Calculated properties

PBEsol+U predicts that rhombohedral ZnRhF$_6$ (R-3) (remark: without LO-TO splitting) has a highest Γ-point phonon frequency of 605 cm-1.

DFT (r2SCAN) gives L21 Pd$_2$ZrAl (remark: has imaginary modes; without LO-TO splitting) a highest Γ-point phonon frequency of 242 cm-1.

r2SCAN+rVV10 predicts that hexagonal ordered W$_{0.5}$Mo$_{0.5}$Te$_{1.5}$Se$_{0.5}$ (P-6m2) (remark: without LO-TO splitting) has a highest Γ-point phonon frequency of 296 cm-1.

r2SCAN+rVV10 gives delta-Sb$_2$Te (remark: without LO-TO splitting) a highest Γ-point phonon frequency of 175 cm-1. Experiment gives Sb2Te (P-3m1) a highest zone-centre phonon of 162 cm⁻¹ (film, Raman at room temperature).

DFT (r2SCAN) predicts that Mg6Sn2Si (Immm) (remark: without LO-TO splitting) has a highest Γ-point phonon frequency of 294 cm-1.

DFT (r2SCAN) gives DyCoIn5 (P4/mmm) (remark: without LO-TO splitting) a highest Γ-point phonon frequency of 198 cm-1.

r2SCAN+rVV10 gives PbFCl-type CaHBr (remark: without LO-TO splitting) a highest Γ-point phonon frequency of 1042 cm-1.

DFT (r2SCAN) gives hexagonal La$_3$NiPd$_2$Sn$_3$ (P-62m) (remark: without LO-TO splitting) a highest Γ-point phonon frequency of 181 cm-1.